Benchmark for C22H16N2O2 (P-1)

Volume: calculated: r2SCAN+rVV10 8.72 Å³/atom | expt.: 9.08 Å³/atom (123 K, diffraction)